Calculated properties

Compound & Symmetry & Case & Method & Remark & Top optical phonon [cm-1] & measured \\
\hline
Nb3VC2N2 & No. 156 & - & DFT (PBEsol) & without LO-TO splitting & 696 & - \\
zinc metagermanate (ZnGeO3) & No. 38 & +2.4% strain along the [010] axis, no transverse cell relaxation & DFT (r2SCAN) & without LO-TO splitting & 812 & - \\
CsCl-type GaCo & - & - & WC & without LO-TO splitting & 239 & - \\
SnZnSe & No. 156 & - & DFT (PBEsol) & without LO-TO splitting & 158 & - \\
ZnPb3S2Se2 & No. 160 & - & DFT (LDA) & without LO-TO splitting & 236 & - \\
Rb2PdH6 & Fm-3m & - & r²SCAN+D3(BJ)-ATM & without LO-TO splitting & 1971 & - \\
CaZn2WO6 & R3 & - & DFT (r2SCAN) & without LO-TO splitting & 826 & - \\
Rb4HClBr2 & P2/m & -3% uniaxial strain along [001], other dimensions held & hybrid DFT (HSE06) & without LO-TO splitting & 478 & - \\
HfSeH2 & No. 160 & -1.5% biaxial strain parallel to (0001) & DFT (r2SCAN) & without LO-TO splitting & 1466 & - \\
SbTe2 & No. 12 & - & PET-OMAD-S+D3(BJ) (machine-learned potential) & without LO-TO splitting & 166 & - \\
Ta2ScLaO8 & No. 5 & - & MACE-MPA-0 (machine-learned potential) & without LO-TO splitting & 766 & - \\
W3Zn2CdGa6 & Fmmm & - & DFT (r2SCAN) & without LO-TO splitting & 246 & - \\
TlPSSe2 & No. 71 & - & DFT (PBEsol) & without LO-TO splitting & 504 & - \\
Ta4Ti4SiGe3 & No. 38 & cell parameters taken from Zr4Ta4SiGe3 & DFT (r2SCAN) & without LO-TO splitting & 303 & - \\
MoYN3 & No. 40 & - & PET-MAD-S 1.6 (machine-learned potential) & without LO-TO splitting & 909 & - \\
dinickel boride (Ni2B) & No. 194 & - & hybrid DFT (HSE06) & without LO-TO splitting & 665 & - \\
Sr2CAs2ClBr & No. 8 & -1.5% [010] uniaxial strain & DFT (r2SCAN) & without LO-TO splitting & 1122 & - \\
ZrPbO4 & Cmmm & - & SevenNet-l3i5 (machine-learned potential) & without LO-TO splitting & 685 & - \\
PdRb2F5 & No. 123 & - & HSE12s & without LO-TO splitting & 558 & - \\
Ga4As2PSb & No. 82 & - & GFN1-xTB (tight binding) & without LO-TO splitting & 291 & - \\
L10 FeNi & No. 123 & shear strain of +1.2% between the [001] and [100] directions & EAM (force field) & without LO-TO splitting & 298 & - \\
ZnLaAs & No. 156 & - & DFT (PBEsol) & without LO-TO splitting & 220 & - \\
SnCoSi & No. 11 & - & MACE-MPA-0 (machine-learned potential) & without LO-TO splitting & 312 & - \\
NbAs & I41md & -2% biaxial strain in the (110) plane & vdW-DF3-opt2 & without LO-TO splitting & 299 & unstrained NbAs (non-centrosymmetric body-centred tetragonal (NbAs type), I41md): highest zone-centre phonon 268.2 cm⁻¹ (single crystal, 300 K, polarized micro-Raman) \\